Task: estimate the r²SCAN+rVV10 result for the (001) facet of Be9Te6Se2Br2 (Pmm2).
Answer: ionisation energy I at the semilocal level 5.51 eV and depth of the conduction band minimum below the vacuum level in semilocal DFT 3.36 eV

Q: What does r²SCAN+rVV10 give for the (001) facet of CuAlSnSe4 (I-4) (against: TiO2)?
A: The ionisation energy I at the semilocal level is 5.16 eV and the depth of the conduction band minimum below the vacuum level in semilocal DFT is 4.24 eV.

Q: What does r²SCAN+rVV10 give for the (0001) facet of InTcO4(TeO3) (P-3)?
A: The ionisation energy I at the semilocal level is 5.75 eV and the depth of the conduction band minimum below the vacuum level in semilocal DFT is 3.25 eV.

Task: estimate the r²SCAN+rVV10 result for the (101) facet of Li2CdCl4 (Imma).
Answer: ionisation energy I at the semilocal level 7.20 eV and depth of the conduction band minimum below the vacuum level in semilocal DFT 2.83 eV

Task: estimate the r²SCAN+rVV10 result for the (010) facet of BiCl3 (bismuth chloride) (Cmcm) (against: GaAs).
Answer: ionisation energy I at the semilocal level 8.08 eV and depth of the conduction band minimum below the vacuum level in semilocal DFT 4.93 eV

Q: What does r2SCAN meta-GGA give for the (001) facet of HgBeGeS4 (I-4)?
A: The ionisation energy I at the semilocal level is 6.77 eV and the depth of the conduction band minimum below the vacuum level in semilocal DFT is 4.77 eV.

Task: estimate the r²SCAN+rVV10 result for the (0001) facet of CsAs4O6I (P6/mmm).
Answer: ionisation energy I at the semilocal level 6.31 eV and depth of the conduction band minimum below the vacuum level in semilocal DFT 3.40 eV

Q: What does r²SCAN+rVV10 give for the (112) facet of LiInGeO4 (P4_122)?
A: The ionisation energy I at the semilocal level is 7.98 eV and the depth of the conduction band minimum below the vacuum level in semilocal DFT is 5.01 eV.

Q: What does r²SCAN+rVV10 give for the (100) facet of CdGa2S4 (cadmium thiogallate) (I-4)?
A: The ionisation energy I at the semilocal level is 7.45 eV and the depth of the conduction band minimum below the vacuum level in semilocal DFT is 4.62 eV.

Q: What does r²SCAN+rVV10 give for the (110) facet of MgZnSnSe4 (I-4)?
A: The ionisation energy I at the semilocal level is 6.37 eV and the depth of the conduction band minimum below the vacuum level in semilocal DFT is 4.97 eV.

Q: What does r²SCAN+rVV10 give for the (100) facet of half-Heusler ThRhSb?
A: The ionisation energy I at the semilocal level is 4.03 eV and the depth of the conduction band minimum below the vacuum level in semilocal DFT is 3.13 eV.

Task: estimate the r²SCAN+rVV10 result for the (100) facet of AgGaSnS4 (I-4).
Answer: ionisation energy I at the semilocal level 6.97 eV and depth of the conduction band minimum below the vacuum level in semilocal DFT 5.18 eV

Q: What does r²SCAN+rVV10 give for the (010) surface of TlPb2O2Br (Cmcm)?
A: The ionisation energy I at the semilocal level is 4.73 eV and the depth of the conduction band minimum below the vacuum level in semilocal DFT is 2.38 eV.

Q: What does r²SCAN+rVV10 give for the (010) facet of Hf2Br6Cl (C2/m) (against: TiO2)?
A: The ionisation energy I at the semilocal level is 5.10 eV and the depth of the conduction band minimum below the vacuum level in semilocal DFT is 4.61 eV.

Task: estimate the r2SCAN meta-GGA result for the (001) facet of Cd2GeS4 (I-4).
Answer: ionisation energy I at the semilocal level 6.09 eV and depth of the conduction band minimum below the vacuum level in semilocal DFT 3.91 eV

Task: estimate the r²SCAN+rVV10 result for the (010) facet of TlSbO2 (C2/c).
Answer: ionisation energy I at the semilocal level 4.64 eV and depth of the conduction band minimum below the vacuum level in semilocal DFT 3.30 eV

Q: What does r²SCAN+rVV10 give for the (021) facet of Be2ThSe4 (C222)?
A: The ionisation energy I at the semilocal level is 5.84 eV and the depth of the conduction band minimum below the vacuum level in semilocal DFT is 4.64 eV.

Task: estimate the r²SCAN+rVV10 result for the (111) facet of ZrPtGe (F-43m).
Answer: ionisation energy I at the semilocal level 4.46 eV and depth of the conduction band minimum below the vacuum level in semilocal DFT 3.10 eV

Task: estimate the r²SCAN+rVV10 result for the (100) facet of beta-gallium oxide (C2/m).
Answer: ionisation energy I at the semilocal level 7.31 eV and depth of the conduction band minimum below the vacuum level in semilocal DFT 4.27 eV
When the (100) surface of Ga2O3 (C2/m) is measured, the electron affinity is 4 eV (single crystal, (100) face, photoemission spectroscopy).

Task: estimate the r²SCAN+rVV10 result for the (110) facet of Tl2AlSe2Br (I-4m2).
Answer: ionisation energy I at the semilocal level 5.30 eV and depth of the conduction band minimum below the vacuum level in semilocal DFT 3.91 eV

Task: estimate the r²SCAN+rVV10 result for the (001) facet of BiWO4Cl (P4/nmm).
Answer: ionisation energy I at the semilocal level 8.48 eV and depth of the conduction band minimum below the vacuum level in semilocal DFT 7.25 eV

Task: estimate the r²SCAN+rVV10 result for the (0001) facet of K2LiBi (P6_3/mmc).
Answer: ionisation energy I at the semilocal level 1.91 eV and depth of the conduction band minimum below the vacuum level in semilocal DFT 1.25 eV

Task: estimate the r²SCAN+rVV10 result for the (110) facet of ZnInIO6 (P4_2nm) (against: water).
Answer: ionisation energy I at the semilocal level 8.52 eV and depth of the conduction band minimum below the vacuum level in semilocal DFT 7.24 eV

Task: estimate the r²SCAN+rVV10 result for the (010) facet of LiTl3Cl6 (P2_1/c).
Answer: ionisation energy I at the semilocal level 7.39 eV and depth of the conduction band minimum below the vacuum level in semilocal DFT 5.52 eV

Q: What does r²SCAN+rVV10 give for the (211) facet of pyrochlore cadmium pyrotantalate?
A: The ionisation energy I at the semilocal level is 6.54 eV and the depth of the conduction band minimum below the vacuum level in semilocal DFT is 3.92 eV.

Q: What does r²SCAN+rVV10 give for the (0001) surface of Al2WO6 (P-31m)?
A: The ionisation energy I at the semilocal level is 8.91 eV and the depth of the conduction band minimum below the vacuum level in semilocal DFT is 6.09 eV.

Q: What does r²SCAN+rVV10 give for the (1-10) facet of AgSbF8 (P-1)?
A: The ionisation energy I at the semilocal level is 9.73 eV and the depth of the conduction band minimum below the vacuum level in semilocal DFT is 8.57 eV.

Task: estimate the r²SCAN+rVV10 result for the (0001) facet of Li2PdCl6 (R-3).
Answer: ionisation energy I at the semilocal level 8.17 eV and depth of the conduction band minimum below the vacuum level in semilocal DFT 6.25 eV

Task: estimate the r²SCAN+rVV10 result for the (101) surface of ThTeF2 (P4/nmm).
Answer: ionisation energy I at the semilocal level 6.15 eV and depth of the conduction band minimum below the vacuum level in semilocal DFT 4.13 eV

Q: What does r²SCAN+rVV10 give for the (001) facet of Li4TiS4 (I-42m)?
A: The ionisation energy I at the semilocal level is 7.54 eV and the depth of the conduction band minimum below the vacuum level in semilocal DFT is 4.83 eV.

Task: estimate the r²SCAN+rVV10 result for the (0001) facet of SrMgOsO6 (P-31c).
Answer: ionisation energy I at the semilocal level 5.16 eV and depth of the conduction band minimum below the vacuum level in semilocal DFT 3.69 eV

Task: estimate the r²SCAN+rVV10 result for the (100) surface of defect chalcopyrite ZnGa2S4 (I-4).
Answer: ionisation energy I at the semilocal level 7.33 eV and depth of the conduction band minimum below the vacuum level in semilocal DFT 4.30 eV